revPBE0 gives rhombohedral ScInS3 (space group R3c, #161) a theoretical smallest direct gap of 3.432 eV.
DFT-HSE06 gives Ag3VTe4 (space group P-43m) (+1% biaxial strain in the (110) plane) a theoretical smallest direct gap of 1.474 eV, a strain energy per atom of 0.584 meV per atom and a mean in-plane stress (negative in compression) of 0.276 GPa.
DFT-HSE06 gives tetragonal iron trialuminide (space group P42/mnm, #136) (at the lattice parameters of FeIn3) a theoretical smallest direct gap of 1.095 eV.
DFT (LDA) gives rhombohedral WSTe (space group R3m, #160) (under 3 GPa) a theoretical smallest direct gap of 1.327 eV.
WC gives KSrI3 (space group Cmcm) (at 2 GPa) a theoretical smallest direct gap of 3.766 eV.
PBE0-1/3 predicts that trigonal B4P3Sb (space group P3m1, #156) has a theoretical smallest direct gap of 3.193 eV.
DFT-HSE06 predicts that rhombohedral SrSnTe2 (space group R-3m, #166) has a theoretical smallest direct gap of 1.680 eV.
GW (G₀W₀@r²SCAN) gives orthorhombic PbClI (space group Pnma, #62) a theoretical smallest direct gap of 3.710 eV.
evGW0@r²SCAN gives cristobalite-type boron arsenate ((110) in-plane biaxial strain of -1.2%) a theoretical smallest direct gap of 8.798 eV.
DFT-HSE06 predicts that monoclinic Ba2Y2O5 (space group C2/m, #12) (ε_[100] = -1.5%, uniaxial) has a theoretical smallest direct gap of 4.476 eV.
r²SCAN+D3(BJ) gives rhombohedral SrCdAsI (space group R-3m, #166) a theoretical smallest direct gap of 1.104 eV.
sX-LDA predicts that monoclinic LiHgBr3 (space group C2/m, #12) ((001) in-plane biaxial strain of -1%) has a theoretical smallest direct gap of 2.733 eV.
rSCAN gives w-BN (space group P63mc) (-4.5% uniaxial strain along [11-20]) a theoretical smallest direct gap of 8.370 eV. Measurements on BN (hexagonal layered, P63/mmc) find a smallest direct gap of 6.36 eV (film, 300 K, photocurrent excitation spectroscopy).
DFT-HSE06 gives body-centered tetragonal zinc oxide a theoretical smallest direct gap of 2.499 eV. As measured, ZnO (hexagonal, P63mc) has a band gap of 3.35 eV.
r²SCAN0 predicts that tetragonal In2AlAs2Sb (space group I-4m2, #119) (under 1.5 GPa) has a theoretical smallest direct gap of 1.747 eV.
WC predicts that trigonal LiIrSe2 (space group P-3m1, #164) has a theoretical smallest direct gap of 0.776 eV.
PBEsol+U predicts that rhombohedral ZnHfF6 (space group R-3, #148) has a theoretical smallest direct gap of 6.842 eV.
DD-r²SCANH predicts that tetragonal Ga2AlBSb4 (space group I-42m, #121) has a theoretical smallest direct gap of 1.270 eV.
DFT-HSE06 gives rock-salt PbSe (space group Fm-3m) (+4.5% shear strain between [110] and [001]) a theoretical smallest direct gap of 0.750 eV, a strain energy per atom of 3.534 meV per atom and a shear stress component of 0.856 GPa. Measurements on unstrained PbSe (rocksalt, Fm-3m) find a smallest direct gap of 0.29 eV (300 K, direct).
PBEsol+D3(BJ) gives rhombohedral SiAsH (space group R3m, #160) (at the lattice parameters of SiPH) a theoretical smallest direct gap of 2.815 eV.
DFT-HSE06 predicts that Sr2Ge4Te5S (space group C2/m) has a theoretical smallest direct gap of 1.280 eV.
PBEsol+SOC gives trigonal actinium oxide (space group P-3m1, #164) (under 12 GPa) a theoretical smallest direct gap of 3.556 eV.
DFT-HSE06 gives orthorhombic LiGaSeS (space group I212121, #24) ((001) in-plane biaxial strain of -0.75%) a theoretical smallest direct gap of 3.683 eV, a strain energy per atom of 0.353 meV per atom and a mean in-plane stress (negative in compression) of -0.353 GPa.
DD-r²SCANH predicts that tetragonal KBiHf2O6 (space group P4mm, #99) has a theoretical smallest direct gap of 5.350 eV.